First-principles data

* moissanite-6H (silicon carbide), under biaxial strain of +4.5% in the (0001) plane, other dimensions fixed: WC harmonic average of the effective mass of holes over crystal directions 0.509 m0 [observed: unstrained SiC (6H, P63mc): hole mass = 1 m_e (single overall value)]
* Ti2Pt3Se10 (P-3m1), +2.4% biaxial strain in the (0001) plane: PBE+D3(BJ) perpendicular strain ε⊥ along the (0001) normal -2.505 %
* hexagonal TaVC2 (P-6m2, hexagonal), [0001] axis strained uniaxially by -1%: DFT-PBE mean density of states in a window of roughly ±0.2 eV centred on EF 0.447 states/eV per atom, strain energy Es 1.074 meV atom⁻¹, uniaxial stress σ (positive in tension) -3.394 GPa
* monoclinic HZO (Pc, monoclinic), +1% (010) biaxial strain: r²SCAN+D3(BJ) average ε∞ 4.681, static refractive index n(0) averaged over directions 2.164
* Ag2CoAl (P4/mmm): DFT-PBEsol (remark: doubtful) mean density of states in a window of roughly ±0.2 eV centred on EF 0.582 states/eV per atom
* tetragonal titanium dioxide (P42/nmc, tetragonal), external pressure of 4 GPa: LAK atomic volume 9.9 A^3/atom [observed: TiO2 (P42/mnm) at ambient pressure: volume = 10.39 Å³/atom (300 K, diffraction)]
* tetragonal CuAu2Sb2 (I4/mmm, tetragonal): DFT-PBE density 10.41 g/cc, average nearest-neighbor distance 2.902 Å, a-axis lattice constant 3.792 Å, cell parameter along the c axis 15.56 Å, average distance from the Cu site to its 16 nearest neighbors 3.572 Å
* monoclinic CoAuAs4 (C2/m, monoclinic): rev-vdW-DF2 ΔEf 0.14 eV/atom
* rhombohedral Ga8P3NAs4 (R3m, rhombohedral), -0.75% (0001) biaxial strain: r²SCAN+D4 theoretical band-gap energy 0.00 eV
* TiReS2Se2, two-dimensional (2D) nanosheet: DFT-PBE (remark: doubtful) E_vac − EF 5.68 eV
* trigonal Hg2STe (P3m1, trigonal), +0.5% (0001) biaxial strain: DFT-PBEsol strain energy Es 0.340 meV atom⁻¹, ⟨σ∥⟩ (tension positive) 0.382 GPa
* trigonal Pb3Fe2WO9 (P-3m1, trigonal): PBE+U atomic volume 13.0 A^3/atom
* FeNiCl4 (Cmmm): DFT-PBEsol atomic volume 18.2 A^3/atom
* WNb2 (Fmmm): DFT-PBEsol mean density of states in a window of roughly ±0.2 eV centred on EF 0.899 states/eV per atom, mean carrier speed at the Fermi energy 5.749 10⁵ m/s
* monoclinic ZrWMo2N4 (P2/m, monoclinic), external pressure of 1.5 GPa: DFT-r2SCAN mean density of states in a window of roughly ±0.2 eV centred on EF 0.446 states/eV per atom
* Sn3Si7 (R3m), -1.6% biaxial strain in the (0001) plane: GFN1-xTB (tight binding) atomic volume 24.2 A^3/atom
* NbRuO4 (Cmmm): PET-OMat-S (machine-learned potential) atomic volume 11.6 A^3/atom
* platinum: DFT-PBE elastic stiffness c44 65.58 GPa [observed: C44 = 76.5 GPa (single crystal, 300 K)]
* monoclinic Sn3GeO4 (Cm, monoclinic): rev-vdW-DF2 atomic volume 17.2 A^3/atom
* rhombohedral Sn2S3Te (R-3m, rhombohedral), [11-20] axis strained uniaxially by -2%: PET-OMAD-S (machine-learned potential) strain energy Es 1.730 meV atom⁻¹, uniaxial stress σ (positive in tension) -1.094 GPa
* rhombohedral KTaS3 (R3c, rhombohedral): DFT-PBEsol ΔEf -1.04 eV/atom
* trigonal ZrWAlC (P3m1, trigonal), P3m1 chemical order, 33% hetero-pairs: DFT-r2SCAN ΔEf -0.42 eV/atom
* orthorhombic BiGaS2Te (Imm2, orthorhombic): PET-MAD-S 1.6 (machine-learned potential) atomic volume 33.6 A^3/atom
* InAlPAs (Pmm2): SCAN atomic volume 24.0 A^3/atom
* monoclinic Ta2NbSe2Te4 (Cm, monoclinic), [001] axis strained uniaxially by +0.75%: PBE+D3(BJ) mean density of states in a window of roughly ±0.2 eV centred on EF 0.339 states/eV per atom, strain energy Es 0.164 meV atom⁻¹, uniaxial stress σ (positive in tension) 0.459 GPa
* W2S3Se, sheet, +1% biaxial strain in its plane: DFT-PBE (remark: doubtful) conduction band minimum below the vacuum level 4.15 eV
* rhombohedral GaAl2B2N5 (R3m, rhombohedral): SevenNet-l3i5 (machine-learned potential) ΔEf -0.82 eV/atom
* orthorhombic tantalum pentoxide (Pbam, orthorhombic): DFT-PBE electron band mass 0.73 m0
* tetragonal Ga4P3As (P-4m2, tetragonal): GFN1-xTB (tight binding) (remark: without LO-TO splitting) highest-frequency Γ mode without LO–TO splitting 336 cm^-1
* ZrS2, sheet: DFT-PBEsol (remark: without LO-TO splitting) highest-frequency Γ mode without LO–TO splitting 342 cm^-1
* NbMo3 (Pm-3n): AM05 mean density of states in a window of roughly ±0.2 eV centred on EF 0.757 states/eV per atom
* monoclinic MgCd2ZnTe4 (Cm, monoclinic), +1.5% shear deformation between [100] and [010]: HSE06@PBE theoretical minimum vertical band gap 1.832 eV